formula & symmetry & case & expt. & method & remark & result \\
\hline
Mo$_2$Se$_5$Te$_3$VW & Pm, monoclinic & at p = 3 GPa & - & mBEEF & doubtful: the average over energy may be far from the value at the Fermi level itself, and can even change the other way & density of states within about 0.4 eV of the Fermi level 0.393 states/eV per atom \\
Cu$_2$Te$_3$V & P2$_1$/m, monoclinic & - & - & r2SCAN+D3(BJ) & - & density of states within about 0.4 eV of the Fermi level 0.405 states/eV per atom; spin polarisation near the Fermi level 62.82 %; largest spin moment on one atom 1.749 μB \\
MnZn & P4/mmm, tetragonal & ↑↑↓ & Mn0.50Zn0.50 (alloy, β1, CsCl type, Pm-3m): ordered moment = 3.4 μB (for Mn, canted, total Mn moment, neutron diffraction) & r²SCAN & - & density of states within about 0.4 eV of the Fermi level 0.679 states/eV per atom; spin polarisation near the Fermi level -33.59 %; largest spin moment on one atom 3.836 μB \\
B$_8$NbV$_7$ & C2, monoclinic & - & - & optB86b-vdW & - & density of states within about 0.4 eV of the Fermi level 0.366 states/eV per atom \\
Co$_8$ScZr$_3$ & R3m, rhombohedral & - & - & GGA-PBEsol & - & density of states within about 0.4 eV of the Fermi level 1.245 states/eV per atom \\
Al$_6$NiRhW$_4$ & P-3m1, trigonal & - & - & MVS & - & density of states within about 0.4 eV of the Fermi level 0.304 states/eV per atom \\
Ag$_3$Au$_3$In$_5$Pd & P3m1, trigonal & in the PdNi$_3$Au$_3$In$_5$ lattice & - & HSE & - & density of states within about 0.4 eV of the Fermi level 0.304 states/eV per atom \\
GeMnSe$_4$ & P2/m, monoclinic & alternating spin-up and spin-down (001) planes & - & r2SCAN+rVV10 & - & density of states within about 0.4 eV of the Fermi level 0.298 states/eV per atom; largest spin moment on one atom 3.146 μB \\
InSbTe$_2$ & Imma, orthorhombic & - & - & GGA-PBEsol & doubtful: the average over energy may be far from the value at the Fermi level itself, and can even change the other way & density of states within about 0.4 eV of the Fermi level 0.381 states/eV per atom \\
Mg$_4$S$_{10}$SeTe & P-1, triclinic & - & - & r²SCAN & - & density of states within about 0.4 eV of the Fermi level 0.228 states/eV per atom \\
GeNi$_3$Ru$_3$Si$_5$ & P4mm, tetragonal & - & - & r2SCAN-L & - & density of states within about 0.4 eV of the Fermi level 0.452 states/eV per atom \\
AuIn$_2$ & Pnma, orthorhombic & under biaxial strain of -1% in the (010) plane & - & GGA-PBEsol & - & density of states within about 0.4 eV of the Fermi level 0.385 states/eV per atom; mean in-plane stress, positive in tension -0.926 GPa \\
Se$_5$Te$_3$VW$_3$ & P3m1, trigonal & - & - & rVV10 & - & density of states within about 0.4 eV of the Fermi level 0.539 states/eV per atom; spin polarisation near the Fermi level 7.90 %; largest spin moment on one atom 0.834 μB \\
La$_2$NiSb & Pnma, orthorhombic & +2% axial strain in the [001] direction & - & GGA-PBEsol & - & density of states within about 0.4 eV of the Fermi level 0.844 states/eV per atom; energy relative to the unstrained cell 1.541 meV/atom; uniaxial stress, positive in tension 0.938 GPa \\
GeN$_2$Sc$_3$ & P6$_3$/mmc, hexagonal & - & - & AM05 & - & density of states within about 0.4 eV of the Fermi level 0.207 states/eV per atom \\
TiVPt14 & Imm2 & - & - & GGA-PBEsol & - & density of states within about 0.4 eV of the Fermi level 1.228 states/eV per atom; spin polarisation near the Fermi level 3.80 %; largest spin moment on one atom 0.325 μB \\
HfMn$_2$Ni$_9$ & P4/mmm, tetragonal & - & - & GGA-PBEsol & - & density of states within about 0.4 eV of the Fermi level 0.952 states/eV per atom; spin polarisation near the Fermi level 16.34 %; shear modulus (Hill average) 97.42 GPa; Young's modulus (Hill average) 251.4 GPa; elastic constant C11 285.8 GPa; elastic constant C12 150.1 GPa \\
pyrochlore Lu$_2$O$_7$Os$_2$ & - & - & - & r²SCAN & - & density of states within about 0.4 eV of the Fermi level 0.234 states/eV per atom; spin polarisation near the Fermi level -91.34 %; largest spin moment on one atom 1.658 μB \\
Al$_6$TaV & P4/mmm, tetragonal & - & - & GGA-PBEsol & - & density of states within about 0.4 eV of the Fermi level 0.244 states/eV per atom \\
NbNi$_6$Ti$_5$ & Immm, orthorhombic & - & - & BEEF-vdW & - & density of states within about 0.4 eV of the Fermi level 1.063 states/eV per atom \\
Au$_2$InS$_2$Se & Cc, monoclinic & - & - & GGA-PBEsol & - & density of states within about 0.4 eV of the Fermi level 0.196 states/eV per atom \\
Pd3PtNi6 & Pm & Pm order with 18% unlike pairs & - & GGA-PBEsol & - & density of states within about 0.4 eV of the Fermi level 1.470 states/eV per atom; spin polarisation near the Fermi level -57.16 %; largest spin moment on one atom 0.789 μB; energy relative to the Pm order with 54% unlike pairs -10.39 meV/atom \\
LaFeO3 & Pnma & - & ordered moment = 4.6 μB (orthorhombic perovskite, for Fe) & GGA-PBEsol & - & density of states within about 0.4 eV of the Fermi level 0.565 states/eV per atom; spin polarisation near the Fermi level -63.74 %; largest spin moment on one atom 2.562 μB \\
Cu$_7$Ni$_2$Sn$_3$ & P3m1, trigonal & - & - & TM & - & density of states within about 0.4 eV of the Fermi level 0.318 states/eV per atom \\